[DFT (r2SCAN)] Co2Ni6Pt (#12): 46 component of the elastic stiffness tensor in Voigt notation = -1.6 GPa
[DFT (r2SCAN)] AgCo5S8 (#216): ΔHf = -0.5 eV atom⁻¹
[hybrid DFT (HSE06)] TiS3 (#11): calculated band gap = 1.1 eV [observed: band gap = 1.0 eV]
[r2SCAN+U] MgMn2(PO4)2 (#2): P–O nearest-neighbor distance = 1.54 Å, Mg–O nearest-neighbor distance = 1.99 Å, Mn–O nearest-neighbor distance = 2.10 Å
[DFT (r2SCAN)] Y3Ru2Au (#123): B0 = 108 GPa
[r2SCAN+rVV10] Cs3Pb2Cl4F3 (#44): number of electrons in occupied 5p states per Cs atom = 6.0, barycentre of the filled part of the Cs 5p band referenced to the valence band edge Ev = -7.29 eV, number of electrons in occupied 6s states per Pb atom = 1.9, barycentre of the filled part of the Pb 6s band referenced to the valence band edge Ev = -5.82 eV, number of electrons in occupied 6p states per Pb atom = 0.8, barycentre of the filled part of the Pb 6p band referenced to the valence band edge Ev = -3.59 eV
[hybrid DFT (HSE06)] LiSrCoF6 (#14): largest sphere-integrated Co moment magnitude = 3.18 Bohr magnetons, largest sphere-integrated F moment magnitude = 0.14 Bohr magnetons
[DFT (r2SCAN)] PbYbCuSe3 (Pnma): calculated SOC-corrected band gap = 0.00 eV
[DFT (r2SCAN)] Y3Pt2 (R-3): average net Bader charge per Y atom = 1.58 e, average net Bader charge per Pt atom = -2.37 e
[r2SCAN+rVV10] EuGeBr4 (#5): mean Bader atomic volume of europium = 21.3 Å³, mean Bader atomic volume of germanium = 19.1 Å³, mean Bader atomic volume of bromine = 38.9 Å³
[DFT (r2SCAN)] NiCu6Ga (#139): closest Cu–Cu contact distance = 2.50 Å, Ni–Ga nearest-neighbor distance = 2.50 Å
[r2SCAN+rVV10 shifted to the HSE06 gap] K2LiAsBr6 (R-3): E_onset (direct absorption, α = 1/μm) = 3.56 eV, calculated offset of the absorption onset above the band gap = 0.27 eV, E_onset (direct absorption, α = 10/μm) = 3.65 eV, absorption coefficient at 589 nm from direct transitions = 0.00 per μm, η_max of an ideal 0.5 μm thick solar cell (direct transitions only) = 0.9 %
[r2SCAN+U] Sr4ScMoO8 (#10): density = 5.09 g/cm3
[r2SCAN+rVV10] Hf2NbSe6 (C2/m): electric field gradient Vzz at Hf = -8.57 ×10²¹ V/m², ηQ(Hf) = 0.37, Hf NQCC (absolute value) = 698 MHz, highest nuclear quadrupole resonance frequency of hafnium = 148 MHz, electric field gradient Vzz at Nb = -6.08 ×10²¹ V/m², ηQ(Nb) = 0.61
[DFT (r2SCAN)] Sc2MgAu (#123): mean Bader atomic volume of scandium = 13.9 Å³, mean Bader atomic volume of magnesium = 22.0 Å³, mean Bader atomic volume of gold = 33.9 Å³
[r2SCAN+rVV10] Sn4BiSb5 (I4/mmm): 11 component of the elastic stiffness tensor in Voigt notation = 97.8 GPa, 12 component of the elastic stiffness tensor in Voigt notation = 59.3 GPa, 13 component of the elastic stiffness tensor in Voigt notation = 19.8 GPa, 33 component of the elastic stiffness tensor in Voigt notation = 147 GPa, 44 component of the elastic stiffness tensor in Voigt notation = 19.3 GPa, 66 component of the elastic stiffness tensor in Voigt notation = 59.9 GPa
[DFT (r2SCAN)] Zr2PtAu (#11): mean Bader atomic volume of zirconium = 13.9 Å³, mean Bader atomic volume of platinum = 26.0 Å³, mean Bader atomic volume of gold = 25.5 Å³
[DFT (r2SCAN)] Ni3Bi4 (C2/m): hyperbolic bandwidth = 0.00 eV, average interband dielectric loss factor ε″ over the 800–2500 nm band = 52
[r2SCAN shifted to the HSE06 gap] Sr2IrO5 (Pnma): refractive index n (λ → ∞) = 2.46, ε∞ = 6.04, index of refraction at 589 nm = 3.01, birefringence in the long-wavelength limit = 0.048, birefringence Δn at 589 nm = 0.266, E_onset (direct absorption, α = 1/μm) = 2.14 eV
[r2SCAN+U] LiCrV(PO4)2(OH)2 (#1): mean Bader atomic volume of lithium = 3.1 Å³, mean Bader atomic volume of chromium = 7.5 Å³, mean Bader atomic volume of vanadium = 6.9 Å³, mean Bader atomic volume of hydrogen = 1.9 Å³, mean Bader atomic volume of phosphorus = 2.7 Å³, mean Bader atomic volume of oxygen = 14.6 Å³
[DFT (r2SCAN)] Pr5Ir4Sn10 (P4/mbm): mean Bader atomic volume of praseodymium = 22.0 Å³, mean Bader atomic volume of iridium = 25.7 Å³, mean Bader atomic volume of tin = 25.3 Å³
[DFT (r2SCAN)] AuSn2As (#166): ΔHf = -0.1 eV atom⁻¹
[DFT (r2SCAN)] Na3Cu2US6 (C2/m): magnetic moment at the Cu site = 0.20 Bohr magnetons, magnetic moment at the U site = -0.12 Bohr magnetons
[r2SCAN+rVV10 shifted to the HSE06 gap] In2S3 (#169): refractive index n (λ → ∞) = 2.36, ε∞ = 5.58, index of refraction at 589 nm = 2.50, birefringence in the long-wavelength limit = 0.038, birefringence Δn at 589 nm = 0.052, E_onset (direct absorption, α = 1/μm) = 2.85 eV [observed: In2S3 (I41/amd): electronic permittivity = 6.5; In2S3 (γ, P-3m1): refractive index = 3.06 (300 K, As-doped)]
[DFT (r2SCAN)] Ti2O (Pnnm): Ti–O nearest-neighbor distance = 2.10 Å
[r2SCAN+rVV10] C8H7N3S2 (#19): average net Bader charge per C atom = 0.22 e, average net Bader charge per H atom = 0.30 e, average net Bader charge per N atom = -1.31 e, average net Bader charge per S atom = 0.01 e
[r2SCAN+U+rVV10] MnHfF6 (C2/m): avg. spin mag. moment per Mn (own + induced) = 5 Bohr magnetons
[r2SCAN+rVV10] Cs2KTlO3 (#12): Tl–O nearest-neighbor distance = 2.12 Å, K–O nearest-neighbor distance = 2.54 Å, Cs–O nearest-neighbor distance = 2.75 Å
[DFT (r2SCAN)] Sr2CuS3 (#71): Cu–S nearest-neighbor distance = 2.30 Å, Sr–S nearest-neighbor distance = 2.98 Å
[DFT (r2SCAN)] Heusler Ni2MnSn (Fm-3m): modulus of rigidity (G) = 46.4 GPa, modulus of elasticity = 126 GPa, Poisson coefficient = 0.36, density = 8.86 g/cm3, bulk modulus = 153 GPa, Ranganathan–Ostoja-Starzewski anisotropy index = 5.1
[DFT (r2SCAN)] La2NiAu3Sn4 (P-4m2): Ni NQCC (absolute value) = 3.43 MHz, highest nuclear quadrupole resonance frequency of nickel = 1.72 MHz
[DFT (r2SCAN)] TiNiRhPt (#47): number of electrons in occupied 3d states per Ti atom = 2.8, barycentre of the filled part of the Ti 3d band referenced to the Fermi energy = -2.85 eV, number of electrons in occupied 3d states per Ni atom = 8.8, barycentre of the filled part of the Ni 3d band referenced to the Fermi energy = -1.99 eV, number of electrons in occupied 4d states per Rh atom = 8.3, barycentre of the filled part of the Rh 4d band referenced to the Fermi energy = -2.96 eV